DFT results

formula, symmetry, system, functional, remark, result, expt.
GeSb2Te4, "I-4m2, no. 119", -, WC, doubtful: it includes the strain energy of another functional's geometry, formation energy 0.02 eV/atom, "GeSb2Te4 (layered tetradymite-like, R-3m): formation enthalpy = -79.14 kJ/mol (298 K, silver-saturated, extrapolated from 455-505 K, EMF of galvanic cells)"
CdPbSeTe, "P3m1, no. 156", keeping the CdHgSeTe lattice, MACE-MPA-0 (machine-learned potential), -, lowest optical phonon at the zone centre (negative if imaginary) -27.40 cm⁻¹, -
K2Na2H4SeS3, "Cm, no. 8", "+6.75% shear, axes [100] and [010]", LAK, -, calculated smallest direct gap 3.587 eV, -
HfPtSi, "Pnma, no. 62", under uniaxial strain of +1.5% in the [001] direction, GGA-PBEsol, -, "energy relative to the unstrained cell 3.016 meV/atom; uniaxial stress, positive in tension 4.101 GPa", -
WS2, I-42d, -, GGA-PBEsol, -, volume 21.1 Å³/atom, WS2 (R3m): volume = 17.74 Å³/atom (diffraction)
RhCuAl2, "P2/m, no. 10", -, GGA-PBE, -, density of states within about 0.2 eV of the Fermi level 0.337 states/eV per atom; mean Fermi velocity 6.946 10⁵ m/s; shear modulus (Hill average) 57.13 GPa; Young's modulus (Hill average) 151.0 GPa; Poisson's ratio (Hill average) 0.322; longitudinal speed of sound in a polycrystal 5.764 km/s, -
YScAlN3, P3m1, -, GW (G0W0@LDA), -, calculated band gap 1.12 eV, -
Ti3VO8, "Cmmm, no. 65", "biaxial ε∥ = +2.4%, (001) plane", TPSS, doubtful, density of states within about 0.4 eV of the Fermi level 0.263 states/eV per atom; spin polarisation near the Fermi level 90.97 %, -
WCoGe2Si2, P4/mmm, -, GGA-PBEsol, -, calculated band gap 0.00 eV, -
YSc2Al2N5, "R3m, no. 160", "biaxially strained by +1.5% in the (10-10) plane, cell otherwise fixed", GGA-PBE, doubtful: the gap is so narrow that the bands may be inverted, hole mass (harmonic mean over directions) 0.407 m_e, -
LuScMn4O8, "C2/m, no. 12", -, HSEsol, not the ground state, calculated band gap 0.00 eV, -
ZrMoRu2N2, "P4mm, no. 99", at 4 GPa, LDA, -, change in volume -1.518 %, -